We ran HSE06+D3 on C2N2S3 (space group Pnma) (at 6 gigapascals) and found that its computed Eg (direct) is 3.536 eV.
We ran BLYP on BaCdBiF (space group P4/nmm) and found that its computed band gap is 0.15 eV.
When Zr3Ni4Zn2 (space group C2/m) is calculated with r2SCAN, the mean atomic volume is 15.2 A^3/atom.
When ScGaCl6 (space group C2) is calculated with PBEsol (remark: doubtful), the electron effective mass m* is 1.42 m_e.
When Pb3Se4 (space group C2/m) is calculated with HSE06 (remark: doubtful: it includes the strain energy of another functional's geometry), the formation energy from the elements is -0.33 eV per atom.
We ran r2SCAN on Sr2Cu2O5 (space group Pbam) (-1% uniaxial strain along [001]) and found that its unit cell dimension a is 5.495 Å, its lattice parameter b is 10.93 Å, its c-axis length is 3.666 Å, its crystal density is 5.766 g/cm^3, its mean NN distance is 2.020 Å and its smallest first-neighbour distance of oxygen is 1.843 Å. As measured, Sr2Cu2O5 (Pbam) has a = 5.424, b = 10.837, c = 3.731 Å (powder X-ray diffraction, on the paper's own axes).
We ran r2SCAN on Mg2Cd5Te7 (space group R3m) ((0001) biaxial strain, ε = +0.75%) and found that its mean atomic volume is 35.1 A^3/atom.
When ZrPtS4 (space group P2/m) (+0.5% uniaxial strain along [001]) is calculated with r2SCAN+D3(BJ), the electron effective mass m* is 0.45 m_e.
When TiNi6Ga (space group P4/mmm) is calculated with LDA (remark: doubtful: it includes the strain energy of another functional's geometry), the formation energy from the elements is -0.45 eV per atom.
When In3BN2P2 (space group P3m1) ((0001) biaxial strain, ε = -3.6%) is calculated with r2SCAN, the mean atomic volume is 16.2 A^3/atom.
We ran mTASK on CuAl8 (space group I4/mmm) and found that its density of states N(E) averaged over approximately EF ± 0.2 eV is 0.280 states/eV per atom.
We ran PBEsol on SiO2 (space group P6322) (uniaxial strain ∥ [11-20]: -0.8%) and found that its harmonic mean of the directional hole effective masses is 1.666 m_e, its median energy of optical transitions is 12.85 eV, its E(ε) − E(0) is 0.356 meV/atom and its axial stress under uniaxial loading (tensile positive) is -0.550 GPa.
We ran r2SCAN on LuCu4 (space group I4/m) (lattice parameters set to LuAg4 values) and found that its mean NN distance is 2.609 Å and its average of the 12 shortest interatomic distances from the Cu site is 2.975 Å.
We ran PBEsol on scheelite-type NaO4I and found that its lowest zone-centre optic mode frequency (negative when imaginary) is 87.10 1/cm, its relative permittivity εr (electronic contribution, averaged over directions) is 3.354 and its orientationally averaged refractive index in the long-wavelength limit is 1.831. As measured, it has a refractive index of 1.743 (H0_4, tetragonal, at 589 nm, along c).
We ran r2SCAN on AgCo4Ni3 (space group P3m1) and found that its mean atomic volume is 11.5 A^3/atom.
When CoPtNiSi3 (space group Pmm2) is calculated with r2SCAN, the mean atomic volume is 13.5 A^3/atom.